Simulation summary

When Ag3AsSe4 [Pmn21] is calculated with HSE, the computed direct gap E_g^dir is 0.97 eV and the computed E_g^SOC is 0.92 eV.
When Fe4As5O13 [P-1] is calculated with r²SCAN+U, the computed direct gap E_g^dir is 1.20 eV.
When Ba2PrSbO6 [R-3] is calculated with HSE (remark: 4f levels left out), the computed direct gap E_g^dir is 5.81 eV.
We ran r²SCAN on Y6OsO12 [R-3] and found that its computed direct gap E_g^dir is 0.32 eV.
When delafossite SmCuO2 is calculated with HSE (remark: 4f levels left out), the computed direct gap E_g^dir is 3.89 eV and the computed E_g^SOC is 3.73 eV.
When MgZn4Te5 [P3m1] is calculated with HSE, the computed direct gap E_g^dir is 2.29 eV.
We ran HSE on Bi2InNbO7 [Pmna] and found that its computed direct gap E_g^dir is 3.08 eV and its theoretical density is 8.01 g/cm³. Experiment gives Bi2InNbO7 (Fd-3m) an optical gap of 2.7 eV (powder, diffuse reflectance).
When MgZn2N2 [P-3m1] is calculated with r²SCAN, the computed direct gap E_g^dir is 0.70 eV.
When Ba2Ti3O8 [C2/m] is calculated with HSE, the computed direct gap E_g^dir is 4.36 eV and the computed E_g^SOC is 4.31 eV.
When La3YO6 [Ia-3] is calculated with HSE, the computed direct gap E_g^dir is 4.77 eV.
When Sr2Bi2Te5 [P-3m1] is calculated with HSE, the computed direct gap E_g^dir is 1.08 eV and the computed E_g^SOC is 0.10 eV.
We ran HSE on HgP [C2/m] and found that its computed direct gap E_g^dir is 1.27 eV and its computed E_g^SOC is 0.46 eV.
We ran HSE on Be2Si2As3P [C2] and found that its computed direct gap E_g^dir is 1.67 eV.
When LaP5 [P21/m] is calculated with HSE, the computed direct gap E_g^dir is 1.34 eV and the computed E_g^SOC is 0.44 eV.
When Gd3Ga5O12 [Ia-3d] is calculated with BEEF-vdW, the computed direct gap E_g^dir is 3.17 eV. In experiments on it, the band gap is 5.7 eV (garnet, 298 K).
When Pb3Ti2O7 [Cmc21] is calculated with HSE, the computed direct gap E_g^dir is 3.49 eV.
When SrBiFeTiO6 [P21] is calculated with r²SCAN+U, the computed direct gap E_g^dir is 2.69 eV.
We ran r²SCAN on α-Zn3P2 [P42/nmc] (no spin) and found that its computed direct gap E_g^dir is 0.68 eV. Experiment gives Zn3P2 (P42/nmc) a band gap of 1.5 eV.
When Ba3Mg8Cd(PO4)8 [P-3] is calculated with r²SCAN0, the computed direct gap E_g^dir is 7.60 eV, the theoretical density is 3.38 g/cm³ and the decomposition energy ΔE_d (compound minus competing phases) is 22 meV atom⁻¹.
When ZnNiSi2O6 [C2/c] is calculated with r²SCANh, the computed direct gap E_g^dir is 4.84 eV, the theoretical density is 4.30 g/cm³ and the decomposition energy ΔE_d (compound minus competing phases) is 14 meV atom⁻¹.
When NaBiS2 [I41/amd] is calculated with r²SCAN, the computed direct gap E_g^dir is 1.14 eV. Experimentally, NaBiS2 (alloy, Fm-3m) has a band gap of 1.4 eV (nanostructure, optical absorption).
When Hg2CdTeSe2 [Imm2] is calculated with HSE, the computed direct gap E_g^dir is 0.28 eV and the computed E_g^SOC is 0.11 eV.
We ran HSE on orthorhombic Ta3N5 and found that its computed direct gap E_g^dir is 2.48 eV.
We ran HSE on Rb2Te3O7 [P-1] and found that its computed direct gap E_g^dir is 4.42 eV and its computed E_g^SOC is 4.38 eV.